DFT results

BiAsS3 (P21/c, No. 14) by r2SCAN+D4 -> theoretical density 5.13 g/cm3, ΔE vs. competing phases 40 meV/atom
zirconium vanadium oxide (Zr2V2O) (Fd-3m, No. 227) by PBEsol -> magnetization M 0.00 μB/atom
Mo6Sc2BiLiO24 (P21, No. 4) by r²SCAN -> shear modulus of elasticity 18 GPa, Young's modulus (Y) 40 GPa
Cu-Pb-Sn compound Cu5Pb2Sn4 (P-3m1, No. 164), (0001) facet by r2SCAN+rVV10 -> surface energy 0.49 J/m2
BaGe3O7 (P21, No. 4), H_i center by derived from HSE06, and from the study of a defect (r2SCAN, against HSE06's band edges) -> ΔE_f(H⁺) for E_F at the donor level of hydrogen 1.20 eV
YPd4AgHg (I-4m2) by r²SCAN -> shear modulus of elasticity 31 GPa, Young's modulus (Y) 86 GPa
mercury zinc telluride (HgZnTe2) (I-42d, No. 122), (110) facet by r²SCAN -> valence band maximum below the vacuum level 5.26 eV
zirconium nitride (Zr26N27) (Fm-3m, No. 225) by LDA -> ΔH_f -2.12 eV/atom
In2Te2S (Imm2), (100) surface by r2SCAN+rVV10 -> surface energy 0.45 J/m2
Sr-Rh-Ga compound SrRhGa4 (Pmma, No. 51), (001) facet by r²SCAN -> surface energy 0.80 J/m2
C17H23(0001) (P-3, No. 147) by r2SCAN+rVV10 (remark: perhaps lowered by a distortion) -> surface energy 0.08 J/m2
Zr2AsSe (P63/mmc) by r²SCAN -> magnetization M 0.00 μB/atom
yttrium indium nitride (Y3InN) (Pm-3m, No. 221), (100) facet by r²SCAN -> surface energy 1.17 J/m2
lithium vanadium fluoride (Li2VF6) (Pnma, No. 62) by HSE06 -> calculated min. direct gap 3.44 eV
Ta2MnCu3Cs6Se4S8(013) (Fddd, No. 70) by r²SCAN -> surface energy 0.21 J/m2
scandium indium sulfide (Sc8InS4) (I4/m, No. 87), (211) facet by r²SCAN -> surface energy 1.11 J/m2
DyGeSe3 (R-3, No. 148) by HSE06+D3 (remark: 4f levels left out) -> calculated min. direct gap 1.91 eV, calculated band gap in the presence of spin-orbit coupling 1.78 eV
cesium gold hydride (Cs2AuH2) (P21/m, No. 11), (211) facet by r2SCAN+rVV10 (remark: perhaps lowered by a distortion) -> surface energy 0.22 J/m2
lutetium zirconium nitride (Lu8Zr7N6) (R-3m, No. 166) by r²SCAN -> volume 18.3 Å³/atom
tricopper arsenide (I4/mmm, No. 139) by r²SCAN -> magnetization M 0.00 μB/atom
Li17MnN6 (Pmmm), element: Mn by r2SCAN+U+V -> average linear-response Hubbard U (r2SCAN) 6.40 eV, average metal–ligand intersite Hubbard V from linear response (r2SCAN) 0.69 eV
barium tin oxide (Ba9Sn11O30) (P1, No. 1) by r²SCAN -> volume 14.1 Å³/atom
alpha-BaZn2As2 (Pnma) by r2SCAN+rVV10 -> volume 22.8 Å³/atom [expt.: volume = 23.19 Å³/atom (diffraction)]
CeIn5B6O18 (P-3, No. 147) by r²SCAN -> theoretical density 5.38 g/cm3, ΔE vs. competing phases 7 meV/atom, cohesive energy per atom 5.92 eV/atom